DFT results

## hexagonal AlPdTi in P6<sub>3</sub>/mmc, No. 194
r²SCAN results
a: 4.453 Å
unit-cell edge length c: 5.313 Å
density ρ: 6.596 g/cm3
average nearest-neighbor distance ⟨d<sub>NN</sub>⟩: 2.600 Å
minimum atomic pair distance r<sub>min</sub>: 2.571 Å

## rhombohedral Ca<sub>8</sub>SrSb<sub>6</sub> in R-3, No. 148, neutral interstitial Ar, pure-element reservoirs, 30-atom supercell
HSE results
energy of formation: 1.31 eV

## tetragonal germanium diselenide in I-42d, No. 122
DD-PBE0 results
calculated widest band gap in the vicinity of the Fermi level: 2.639 eV
calculated occupied-unoccupied gap: 2.639 eV
lab value: GeSe2 (P21/c): band gap 2.74 eV (at an unstated temperature)

## tetragonal ZnPt<sub>4</sub>Fe(101) in P4/mmm, No. 123, 10.6 Å slab
GGA-PBEsol results
surface energy γ: 2.13 J m⁻²